Crystal; Symmetry; System; Method; Longitudinal acoustic velocity (polycrystalline average) [km s⁻¹]; Polycrystalline transverse sound velocity [km s⁻¹]; Debye temperature (elastic) [K]; experimental value
rock-salt SnSe; Fm-3m; -; r2SCAN meta-GGA; 4.000; 2.314; 254.1; "SnSe (Pnma): transverse speed of sound 1250 m/s (ultrasonic pulse echo), Debye temperature 189 K (polycrystal, calorimetric, T^3 term of the low-temperature heat capacity); SnSe (α, Pnma): longitudinal speed of sound 2717 m/s"
PbHfO3; Pm-3m; same cell size and shape as PbTiO3; MACE-MPA-0 (machine-learned potential); 6.143; 3.110; 446.5; -
open-framework Si (Si24); Cmcm; -; SCC-DFTB (tight binding); 8.443; 4.834; 570.7; "Si (3-layer polytype, Fd-3m): Debye temperature 625 K (calorimetric, fitted where Cm = half of 3R); Si (Fd-3m): longitudinal speed of sound 8.97 km/s, transverse speed of sound 5.35 km/s (298 K, isotropic average from elastic moduli)"
rocksalt InAs; Fm-3m; -; MACE-MPA-0 (machine-learned potential); 3.834; 1.997; 232.6; "InAs (F-43m): longitudinal speed of sound 4.35 km/s, transverse speed of sound 2.35 km/s; InAs (sphalerite, F-43m): Debye temperature 249 K"